DFT results

Compound & Symmetry & Theory & Remark & Result & lab value \\
\hline
KCu$_9$MgMnSb$_4$S$_{13}$ & No. 5 & DFT-HSE06 & - & calculated minimum direct band gap 2.15 eV; theoretical density 4.34 g cm⁻³ & - \\
Si$_3$C$_5$ & No. 121 & DFT-HSE06 & - & calculated minimum direct band gap 2.13 eV & - \\
Mg$_3$ZnSe$_4$ & No. 31 & DFT-HSE06 & - & calculated minimum direct band gap 3.39 eV & - \\
ZnAl2SiN4 & Pc & DFT-HSE06 & - & calculated minimum direct band gap 5.08 eV; theoretical density 4.09 g cm⁻³; energy above the lowest-energy combination of other phases 14 meV per atom & - \\
AuPaO$_4$ & No. 140 & DFT-r2SCAN & - & calculated minimum direct band gap 1.15 eV & - \\
TiS$_2$ & No. 166 & HSE06+D3 & - & calculated minimum direct band gap 1.07 eV; theoretical density 3.14 g cm⁻³; energy above the lowest-energy combination of other phases 45 meV per atom & TiS2 (P-3m1): density 3.22 g/cm³ (approximate) \\
CaCdHf$_2$O$_6$ & No. 11 & DFT-HSE06 & - & calculated minimum direct band gap 5.04 eV & - \\
β-SeO$_2$ & - & DFT-HSE06 & - & calculated minimum direct band gap 5.45 eV; calculated band gap with SOC 5.17 eV & - \\
Tl2Si2O7 & C2/m & DFT-HSE06 & - & calculated minimum direct band gap 3.18 eV & - \\
Ca2C3H3Br4 & P-3 & DFT-HSE06 & - & calculated minimum direct band gap 3.04 eV; calculated band gap with SOC 3.03 eV & - \\
CrN$_2$ & No. 194 & DFT-r2SCAN & - & calculated minimum direct band gap 0.71 eV & - \\
Ca$_2$Sb & No. 139 & DFT-HSE06 & - & calculated minimum direct band gap 0.62 eV; calculated band gap with SOC 0.43 eV & - \\
Cu$_2$Cd$_3$Zn$_4$GeS$_{10}$ & No. 25 & r2SCAN+rVV10 & - & calculated minimum direct band gap 0.24 eV & - \\
Dy1 In3 O6 & I2$_1$2$_1$2$_1$, #24 & DFT-HSE06 & 4f levels left out & calculated minimum direct band gap 3.16 eV; calculated band gap with SOC 3.14 eV & - \\
Mo$_2$SiSe$_4$S$_2$ & No. 14 & DFT-r2SCAN & - & calculated minimum direct band gap 1.31 eV & - \\
InGaN$_2$ & No. 33 & DFT-r2SCAN & - & calculated minimum direct band gap 0.98 eV & In0.5Ga0.5N (alloy, wurtzite, P63mc): band gap 1.75 eV (film, 295 K, optical absorption) \\
NaCaOF & No. 123 & DFT-HSE06 & - & calculated minimum direct band gap 5.16 eV & - \\
SnSe$_4$ & No. 122 & DFT-HSE06 & - & calculated minimum direct band gap 1.68 eV & - \\
GaRh3O6 & R3 & DFT-HSE06 & - & calculated minimum direct band gap 3.11 eV & - \\
CsAlO(TeO$_3$) & No. 62 & DFT-HSE06 & - & calculated minimum direct band gap 4.98 eV; calculated band gap with SOC 4.97 eV & - \\
Ca$_3$Y$_2$GeS$_4$ & No. 8 & DFT-HSE06 & - & calculated minimum direct band gap 0.69 eV; calculated band gap with SOC 0.68 eV & - \\
PbS$_3$ & No. 113 & DFT-HSE06 & - & calculated minimum direct band gap 1.51 eV & - \\
ZnMoSi$_2$N$_4$Cl$_2$ & No. 7 & DFT-HSE06 & - & calculated minimum direct band gap 2.53 eV; calculated band gap with SOC 2.32 eV; theoretical density 3.34 g cm⁻³; energy above the lowest-energy combination of other phases 5 meV per atom & - \\
MgO & I4/mcm & r2SCAN0 & - & calculated minimum direct band gap 5.90 eV; theoretical density 3.62 g cm⁻³ & MgO (Fm-3m): band gap 7.8 eV (direct); MgO (rock salt, Fm-3m): density 3.584 g/cm³ (298 K, X-ray density) \\
wurtzite MgTe & - & HSE06+D3 & - & calculated minimum direct band gap 3.57 eV; calculated band gap with SOC 3.29 eV; theoretical density 3.94 g cm⁻³; energy above the lowest-energy combination of other phases 68 meV per atom & band gap 3.49 eV (β, wurtzite, direct), density 3.85 g/cm³ (wurtzite) \\
TaPtAl & No. 216 & DFT-HSE06 & - & calculated minimum direct band gap 1.21 eV; calculated band gap with SOC 1.12 eV & - \\
Al$_2$GeTe$_2$ & No. 156 & DFT-HSE06 & - & calculated minimum direct band gap 1.48 eV; calculated band gap with SOC 1.24 eV & - \\
FrNb$_3$O$_6$ & No. 148 & DFT-HSE06 & - & calculated minimum direct band gap 0.92 eV & - \\
SnSe$_2$ & No. 227 & DFT-HSE06 & - & calculated minimum direct band gap 1.18 eV; calculated band gap with SOC 0.94 eV & SnSe2 (CdI2 type (C6), P-3m1): band gap 1.0 eV (indirect); SnSe2 (CdI2 type, P-3m1): smallest direct gap 1.62 eV (single crystal, 300 K, forbidden direct transitions, optical absorption edge) \\
Cu$_2$HgIn$_2$S$_5$ & No. 8 & DFT-HSE06 & - & calculated minimum direct band gap 0.80 eV; calculated band gap with SOC 0.79 eV; theoretical density 5.32 g cm⁻³; energy above the lowest-energy combination of other phases 10 meV per atom & - \\
GaAlSb$_2$ & No. 122 & DFT-HSE06 & - & calculated minimum direct band gap 1.49 eV; calculated band gap with SOC 1.16 eV & - \\
CsInSn$_3$Se$_2$S$_6$ & No. 164 & DFT-HSE06 & - & calculated minimum direct band gap 2.07 eV & - \\